DFT results

plutonium monophosphide in Fm-3m, no. 225 was studied in BEEF-vdW, where its electronic density of states near the Fermi level (within about 0.4 eV) equals 2.581 states/eV per atom, its spin polarisation in the vicinity of the Fermi level equals 98.28 % and its maximum spin magnetic moment on a single atom equals 4.981 μ_B. In experiments on it, the ordered moment is 0.77 μB (NaCl type, for Pu, neutron diffraction). Sr2Ga6Al7Si in P1, no. 1 (middle pair) was studied in HSE12s, where its electronic density of states near the Fermi level (within about 0.4 eV) equals 0.233 states/eV per atom. Within BEEF-vdW, tin substituting for silicon (next to 1 Mo, 5 Pt and 2 Si) in MoPt2Si3 in Pmc2_1, no. 26 (1 in 12) is found to have a ΔE_sub of 1.04 eV. Within HSE06, Ag2HgSiS2Se2 in C2 is found to have a calculated widest band gap in the vicinity of the Fermi level of 1.298 eV and a calculated highest occupied to lowest unoccupied eigenvalue gap of 1.298 eV. The (001) face of cubic calcium hexafluorozirconate in Fm-3m, no. 225 (12.8 Å film) was studied in HSE03 (remark: doubtful: it includes the strain energy of another functional's geometry), where its surface energy equals 0.32 J/m². Within GGA-PBEsol, a (100) film of PdAu4In (about 9 Å thick (on the ordered crystal's own axes), with Ag for the outermost Au) (remark: doubtful) is found to have an electronic density of states near the Fermi level (within about 0.2 eV) of 0.476 states/eV per atom. The (010) face of ordered Hf0.5Ti0.5MoN2 in C2/m, no. 12 (4.3 Å film) was studied in r2SCAN+rVV10, where its electronic density of states near the Fermi level (within about 0.2 eV) equals 0.563 states/eV per atom. Within LDA, the (100) face of LaBS3 in P2_1/m, no. 11 (5.0 Å film) is found to have an ionization potential of 5.87 eV. lutetium trihydride in P-3c1, no. 165 was studied in GGA-PBEsol, where its unit-cell parameter a equals 6.042 Å and its unit-cell parameter c equals 6.301 Å. Experiment gives LuH3 (P-3c1) a = 6.182, c = 6.441 Å (hexagonal (hcp-LuH3), powder, X-ray diffraction refinement). FrNa2P in Pmmn was studied in mBEEF, where its cell volume per atom equals 32.0 Å³ per atom. Within PET-OMat-S (machine-learned potential), the (11-20) face of Ni2Cu4Al in R3m, no. 160 (3.8 Å film) is found to have a surface energy of 1.72 J/m². Within GGA-PBEsol, the (110) face of Ni2CuAl in Pmmm, no. 47 (8.2 Å film) is found to have a work function Φ of 4.93 eV.